First-principles data

[DFT (PBEsol)] CrSO6 (P4/mmm) (remark: doubtful): volume = 10.5 Å³ per atom
[r2SCAN meta-GGA] Y3Tl (Pm-3m), (111) in-plane biaxial strain of -0.75%: density of states within about 0.2 eV of the Fermi level = 1.476 states/eV per atom, mean Fermi velocity = 2.304 10⁵ m/s, energy relative to the unstrained cell = 0.908 meV/atom, mean in-plane stress, positive in tension = -0.739 GPa
[GW (G₀W₀@r2SCAN)] Sc2H2FBr3 (P3m1), strained +6.75% in shear between [11-20] and [0001]: theoretical smallest direct gap = 5.020 eV
[MACE-MPA-0 (machine-learned potential)] HfWN2 (P-6), +0.8% biaxial strain in the (10-10) plane: volume = 11.5 Å³ per atom
[r2SCAN meta-GGA] Rb3KZn2Pb2 (Pm), -0.75% biaxial strain in the (001) plane: longest distance from Zn to its first shell of neighbours = 2.659 Å, strain normal to the (001) plane = 0.951 %
[DFT (PBEsol)] LaRu2Si (Cmcm), under 4 GPa: density of states within about 0.2 eV of the Fermi level = 0.625 states/eV per atom
[r2SCAN meta-GGA] Ba2AlNbO6 (Fm-3m), +2% biaxial (111) strain at constant perpendicular cell length: theoretical band gap = 3.30 eV
[HSE06 hybrid DFT] In3As2Sb (Immm): formation energy = -0.04 eV per atom
[r2SCAN+SOC] YS2 (P2_1/c): theoretical smallest direct gap = 1.334 eV
[r2SCAN+rVV10] MgPb2I6 (C2/m): mean distance from the Pb site to its 6 nearest neighbours = 3.223 Å
[SG4] ScICl (P1), (001) in-plane biaxial strain of -1.5% (remark: doubtful: the average over energy may be far from the value at the Fermi level itself, and can even change the other way): density of states within about 0.4 eV of the Fermi level = 0.663 states/eV per atom
[SOGGA] alpha-WC, ε_[11-20] = +3%, uniaxial: volume = 10.4 Å³ per atom; vs expt.: unstrained WC (P-6m2): volume = 10.38 Å³/atom (300 K, diffraction)